Calculated properties

Q: What does DFT-HSE06 give for SnGeBi2S5 (R3m)?
A: The calculated smallest direct gap is 0.190 eV.

Q: What does DFT-r2SCAN give for AlBP2 (P3m1) (on the lattice of GaBP2)?
A: The lowest optical phonon at the zone centre (negative if imaginary) is 84.43 cm⁻¹.

Q: What does M05 give for CsSrAlI6 (P312)?
A: The calculated smallest direct gap is 4.321 eV.

Q: What does PET-OMAD-S (machine-learned potential) give for ScZrV2As2 (I4mm)?
A: The formation energy is -0.93 eV per atom.

Q: What does DFT-PBEsol give for ZrRuAl2 (F-43m)?
A: The formation energy is -0.51 eV per atom.

Q: What does r2SCAN+D3(BJ) give for stibnite Sb2S3 (Pnma)?
A: The volume is 24.6 Å³ per atom.
Experimentally, it has a volume of 24.41 Å³/atom (diffraction).

Q: What does DFT-PBEsol give for MgPb3S3Se (R3m)?
A: The bulk modulus is 62 GPa.

Q: What does WC give for Sr2CaAl (P4/mmm)?
A: The density of states within about 0.2 eV of the Fermi level is 0.889 states/eV per atom and the mean Fermi velocity is 3.217 10⁵ m/s.

Task: estimate the DFT-PBEsol result for CdP2 (I4122).
Answer: formation energy -0.10 eV per atom

Task: estimate the DFT-PBEsol result for KRhTe2 (P-3m1).
Answer: lowest optical phonon at the zone centre (negative if imaginary) 89.13 cm⁻¹

Task: estimate the DD-r2SCANH+SOC result for KHCl2 (R-3m).
Answer: calculated band gap 9.21 eV

Task: estimate the DFT-HSE06 result for NbTi3Si4 (Pm).
Answer: volume 14.7 Å³ per atom